Simulation summary

N2OSiTi (Cc, monoclinic) by PW91 (remark: doubtful) → average electron effective mass 3.72 m_0
SSn (Pnma, orthorhombic) by PBEsol → volume per atom 23.5 Å³/atom [expt.: volume 24.54 Å³/atom (diffraction)]
Ba2HfO4 (I4/mmm, tetragonal), neutral interstitial Cu atom, supercell size: 35 atoms by PBEsol (remark: doubtful: the moment doesn't fit the electron count, so bands are partly filled on this k-mesh) → cell spin magnetic moment 0.598 μB, maximum spin magnetic moment on a single atom 0.022 μB
Ta2NbC3 (Immm), (010) surface, 6.7 Å film by PBEsol → calculated band-gap energy 0.00 eV
InGaS2 (R3m), sheet, 2 layers by PBE+D3(BJ) → cleavage energy E_cl 0.31 J/m²
ordered Na0.25Li0.75Cl (Pm-3m, cubic) by PBEsol → volume per atom 18.0 Å³/atom
FeSi-type SbZr, (001) facet, 11.2 Å thin film by PBEsol → average DOS within approximately ±0.4 eV of the Fermi level 0.596 states/eV per atom
Co2PtPd (Pmmm) by PBE (remark: without LO-TO splitting) → highest-frequency Γ mode without LO–TO splitting 216 cm⁻¹